First-principles data

crystal  symmetry  case  measured  functional  remark  result
MgZnTe<sub>2</sub>  R3m  at 0.5 GPa  -  DFT-PBEsol  without LO-TO splitting  highest optical phonon frequency at Γ 270 1/cm
Cs<sub>2</sub>S  P6<sub>3</sub>/mmc  -  Cs2S (Pnma): volume 39.93 Å³/atom (diffraction)  DFT (LDA)  -  mean atomic volume 34.1 Å^3/atom
TaTiV2O8  Cm  -  -  MACE-MPA-0 (machine-learned potential)  -  minimum optical phonon frequency ω<sub>min</sub> at the Γ point (imaginary modes negative) 80.63 1/cm
MgCdZnO<sub>3</sub>  P3m1  +0.5% biaxial strain in the (0001) plane  -  DFT-PBEsol  -  lattice parameter a 3.360 Å; unit-cell parameter c 16.25 Å; ρ 5.228 g/cc; mean distance to the closest neighbouring atom 2.014 Å; distance from magnesium to the closest atom in its first coordination shell 1.966 Å; longest Mg bond length in the first coordination shell 2.021 Å
Fe<sub>2</sub>Ga<sub>3</sub>Al<sub>3</sub>  P2/m  +1% biaxial strain in the (001) plane  -  PET-OMat-S (machine-learned potential)  -  mean atomic volume 16.1 Å^3/atom
Fe<sub>2</sub>CoBO<sub>5</sub>  P-1  -  -  DFT-r2SCAN  -  highest spin moment of any atom 4.000 Bohr magnetons
3C-AlN  -  -  AlN (P63mc): formation enthalpy -311.1 kJ/mol (high-temperature oxide melt drop solution calorimetry)  DFT-PBE  -  formation energy per atom -1.37 eV/atom
Pb<sub>7</sub>S<sub>4</sub>Se<sub>3</sub>  R-3m  +2.25% uniaxial strain along [0001]  -  PET-OMat-S (machine-learned potential)  -  mean atomic volume 28.5 Å^3/atom
Bi<sub>2</sub>ScAlO<sub>6</sub>  P-6m2  -  -  rSCAN  doubtful: it includes the strain energy of another functional's geometry  formation energy per atom -2.31 eV/atom
SrCdOTe  Cmcm  -  -  rev-vdW-DF2  -  computed E<sub>g</sub>^dir 0.147 eV
ZnCuRh<sub>4</sub>O<sub>8</sub>  F-43m  -  -  MS2  -  density of states within about 0.4 eV of the Fermi energy 0.376 states/eV per atom
hexagonal diamond Sn  P63/mmc  -  Sn (I41/amd): volume 27.06 Å³/atom (298 K, diffraction)  GFN1-xTB (tight binding)  -  mean atomic volume 34.5 Å^3/atom